Simulation summary

MACE-MPA-0 (machine-learned potential) run on rhombohedral MnB2ZrO6 (space group R-3) finished: cell volume per atom = 10.9 A^3/atom
DFT-PBE run on trigonal SnTl2F6 (space group P-3m1) finished: G_VRH = 6.42 GPa, polycrystalline Young's modulus (Hill) = 17.71 GPa, elastic stiffness coefficient c11 = 38.69 GPa, elastic stiffness coefficient c12 = 22.90 GPa, elastic stiffness coefficient c13 = 16.70 GPa
PET-OMat-S (machine-learned potential) run on orthorhombic ZnAs (space group Pbca), +1.2% [010] uniaxial strain finished: strain-induced change in total energy = 1.002 meV atom⁻¹, uniaxial stress σ (positive in tension) = 1.272 GPa
DFT-PBE run on tetragonal SnRuPb2O6 (space group P4/mmm), at a pressure of 15 GPa finished: unit cell dimension a = 3.921 Å, lattice constant c = 8.027 Å, density ρ = 9.822 g/cm3, mean nearest-neighbour (NN) spacing = 2.125 Å, average distance from the Ru site to its 6 nearest neighbors = 1.965 Å
SevenNet-l3i5 (machine-learned potential) run on orthorhombic VTiZr2C4 (space group Pmmm), +1% [100] uniaxial strain finished: strain-induced change in total energy = 1.353 meV atom⁻¹, uniaxial stress σ (positive in tension) = 3.752 GPa
MACE-MPA-0 (machine-learned potential) run on hexagonal Pb3CuZr5 (space group P63/mcm), at a pressure of 2 GPa (remark: without LO-TO splitting) finished: maximum zone-center phonon frequency (no LO-TO splitting) = 210 cm-1
PBE+D4 run on trigonal Zn5Mg3S7Se (space group P3m1) finished: reciprocal of the direction-averaged inverse hole effective mass = 0.447 m_e
DFT-PBE run on rhombohedral BiLiO3 (space group R-3c) (remark: doubtful) finished: reciprocal of the direction-averaged inverse hole effective mass = 2.774 m_e
DFT (LDA) run on tetragonal Hf2BaSrO6 (space group P4/mmm), -0.5% [110] uniaxial strain finished: ⟨ε⊥⟩ = 0.137 %
DFT-PBEsol run on rhombohedral AgBiO2 (space group R-3m) finished: low-frequency dielectric constant = 54.6
HSE06@PBE run on Mo2Se3Te (space group P3m1), P3m1 order with 24% unlike pairs finished: calculated energy band gap = 1.00 eV; vs observed: Mo2Se3Te (alloy, P63/mmc): optical gap = 1.42 eV (1 layer, photoluminescence peak)
HSE06@PBE run on monoclinic ordered Cd0.75Zn0.25S (space group Cm), +1.2% [100] uniaxial strain finished: calculated energy band gap = 2.18 eV
AM05 run on monoclinic Al4Pt3 (space group C2/m) finished: N(E) within ~0.2 eV of EF = 0.213 states/eV per atom
DFT-PBE run on cubic ZrSiO4 (space group F-43m), same cell size and shape as GeSiO4 (remark: doubtful) finished: reciprocal of the direction-averaged inverse hole effective mass = 2.886 m_e
DFT (LDA) run on tetragonal NiTiSi2 (space group P4/mmm), +1.6% [001] uniaxial strain finished: cell volume per atom = 12.3 A^3/atom
PW91 run on cubic Y2MgSe4 (space group Fd-3m) finished: calculated minimum direct band gap = 1.319 eV